crystal	space group	theory	result	experiment
InPt2MgSr	I-4m2	r²SCAN	unscreened Drude plasma energy 5.25 eV; minimum principal-axis bare plasma energy ħω_p,min 4.98 eV; lowest plasmon excitation energy 6.65 eV; plasmonic quality factor −ε1/ε2 at 633 nm 0.27; solar absorptance of an opaque sample 39 %; luminous transmittance T_lum for a 10 nm thin film 39 %	-
Cu7YO12	Im-3	r²SCAN	rigidity modulus 98.4 GPa; modulus of elasticity 255 GPa; Poisson's ratio ν 0.30; density 6.39 g/cc; bulk modulus 210 GPa; universal elastic anisotropy (AU) 0.00	-
NbRhIr4	Cmmm	r²SCAN	spectral width of the indefinite-permittivity range 0.00 eV; ⟨ε2^inter⟩ (800–2500 nm) 69	-
GaAsS4	P2_1/c	r2SCAN+rVV10	electric field gradient Vzz at Ga 3.09 ×10²¹ V/m²; EFG asymmetry (Ga) 0.45; modulus of the gallium nuclear quadrupole coupling e²Qq/h 12.8 MHz; highest pure quadrupole resonance frequency of gallium 6.60 MHz; electric field gradient Vzz at As 0.94 ×10²¹ V/m²; EFG asymmetry (As) 0.49	-
LiCoP2O7	P21	r2SCAN+U	shortest P–O distance 1.51 Å; shortest Co–O distance 1.89 Å; shortest Li–O distance 1.94 Å	-
Ce4B4At5	C2/m	r2SCAN+rVV10	mean Bader charge on cerium atoms 1.57 e; mean Bader charge on boron atoms -0.74 e; mean Bader charge on astatine atoms -0.66 e	-
BiPd6Nb	P4/mmm	r²SCAN	calculated SOC-corrected band gap 0.00 eV	-
Al3ZnTi2	Cmmm	r²SCAN	mean Bader charge on titanium atoms 0.93 e; mean Bader charge on zinc atoms -0.91 e; mean Bader charge on aluminum atoms -0.32 e	-
ZnPt2Mn	Pmmm	r²SCAN	volume per atom 14.4 Å³ per atom	-
CoNaCsBr4	P2_1/m	r2SCAN+U+rVV10	formation energy per atom -1.39 eV per atom	-
C6H10INO2	P-1	r2SCAN+rVV10	second-order elastic constant C44 10.5 GPa; second-order elastic constant C55 7.4 GPa; second-order elastic constant C66 6.2 GPa; second-order elastic constant C14 3.5 GPa; second-order elastic constant C15 1.2 GPa; second-order elastic constant C16 1.6 GPa	-
In12MgCa3	P4/mmm	r²SCAN	orbital-resolved DOS at EF for Ca 3d (eV⁻¹ per Ca atom) 0.38; orbital-resolved DOS at EF for In 5s (eV⁻¹ per In atom) 0.094; orbital-resolved DOS at EF for In 5p (eV⁻¹ per In atom) 0.30	-
rankinite (Ca3Si2O7)	-	r²SCAN	energy offset between the first and second valence bands 0.01 eV	-
SnZn3Sc4	R-3m	r²SCAN	total magnetic moment per atom 0.00 μ_B/atom	-
Ba4Te2SeS	P2/m	r2SCAN+rVV10	average Bader volume of Ba 29.0 Å^3; average Bader volume of Te 53.6 Å^3; average Bader volume of Se 44.2 Å^3; average Bader volume of S 40.6 Å^3	-
Pd2Co3AgSe8	R3m	r²SCAN	unscreened Drude plasma energy 2.57 eV; minimum principal-axis bare plasma energy ħω_p,min 2.41 eV; lowest plasmon excitation energy 19.79 eV; solar absorptance of an opaque sample 51 %; luminous transmittance T_lum for a 10 nm thin film 28 %; spectral width of the indefinite-permittivity range 0.00 eV	-
Np2H2BrCl3	Pm	r2SCAN+rVV10	electron mass parallel to the b-axis 4.3 m0; electron m* (∥ a) 31 m0	-
GaY4Se3	Cmmm	r²SCAN	orbital-resolved DOS at EF for Y 4d (eV⁻¹ per Y atom) 0.54; orbital-resolved DOS at EF for Ga 4s (eV⁻¹ per Ga atom) 0.003; orbital-resolved DOS at EF for Ga 4p (eV⁻¹ per Ga atom) 0.41; orbital-resolved DOS at EF for Se 4p (eV⁻¹ per Se atom) 0.064	-
V10Ge6B	P-31m	r²SCAN	magnetization 0.020 T; Fermi-level spin polarization 17 %	-
Pu3Cr2N6	I4/mmm	r²SCAN	density of states at the Fermi level 0.47 per eV per atom	-
alpha-Sb2Te3	-	r2SCAN+rVV10	energy offset between the first and second valence bands 1.22 eV	-
MgAl2S4	I-4	HSE	calculated minimum direct band gap 4.52 eV; calculated SOC-corrected band gap 4.44 eV	MgAl2S4 (Pnma): band gap 4.14 eV (single crystal, 300 K, optical energy gap), band gap 4.33 eV (single crystal, 13 K, optical absorption)
RbMnBeAs2	I-4m2	r²SCAN	magnetization 0.41 T; Fermi-level spin polarization 100 %	-
γ-CaSO4	P6_222	r2SCAN + spin-orbit coupling	VB spin splitting 0.00 meV; spin-splitting energy ΔE (CB) 0.00 meV	-